Simulation summary

Formula  Symmetry  System  observed  Functional  Result
CrBa<sub>3</sub>O<sub>6</sub>  Cmc2<sub>1</sub>  -  -  r²SCAN, harmonic  frequency of the lowest-lying optic mode at the Brillouin-zone centre (r²SCAN, imaginary taken as negative) 35 cm^-1; r2SCAN wavenumber of the highest optical mode at Γ excluding the non-analytical term 916 cm^-1; minimum r2SCAN phonon frequency at cell-doubling zone-boundary points (negative if imaginary) 27 cm^-1; largest-magnitude imaginary frequency in the r2SCAN phonon spectrum (shown as negative, 0 if none) 0 cm^-1; maximum phonon energy ħω_max (r²SCAN) 932 cm^-1; average phonon frequency (r2SCAN) 298 cm^-1
CdSe<sub>2</sub>O<sub>5</sub>  C2/c  -  -  r²SCAN, harmonic  frequency of the lowest-lying optic mode at the Brillouin-zone centre (r²SCAN, imaginary taken as negative) -24 cm^-1; r2SCAN wavenumber of the highest optical mode at Γ excluding the non-analytical term 874 cm^-1; minimum r2SCAN phonon frequency at cell-doubling zone-boundary points (negative if imaginary) -33 cm^-1; largest-magnitude imaginary frequency in the r2SCAN phonon spectrum (shown as negative, 0 if none) -33 cm^-1; maximum phonon energy ħω_max (r²SCAN) 912 cm^-1
In<sub>2</sub>NiCa  Cmcm  element: In  -  r²SCAN, harmonic  frequency of the lowest-lying optic mode at the Brillouin-zone centre (r²SCAN, imaginary taken as negative) 77 cm^-1; r2SCAN wavenumber of the highest optical mode at Γ excluding the non-analytical term 191 cm^-1; minimum r2SCAN phonon frequency at cell-doubling zone-boundary points (negative if imaginary) 48 cm^-1; largest-magnitude imaginary frequency in the r2SCAN phonon spectrum (shown as negative, 0 if none) 0 cm^-1; maximum phonon energy ħω_max (r²SCAN) 198 cm^-1; average phonon frequency (r2SCAN) 130 cm^-1
scheelite calcium tungstate  -  -  highest zone-centre phonon 910 cm⁻¹ (spontaneous Raman)  r²SCAN, harmonic  frequency of the lowest-lying optic mode at the Brillouin-zone centre (r²SCAN, imaginary taken as negative) 85 cm^-1; r2SCAN wavenumber of the highest optical mode at Γ excluding the non-analytical term 925 cm^-1; minimum r2SCAN phonon frequency at cell-doubling zone-boundary points (negative if imaginary) 55 cm^-1; largest-magnitude imaginary frequency in the r2SCAN phonon spectrum (shown as negative, 0 if none) 0 cm^-1; maximum phonon energy ħω_max (r²SCAN) 931 cm^-1; average phonon frequency (r2SCAN) 375 cm^-1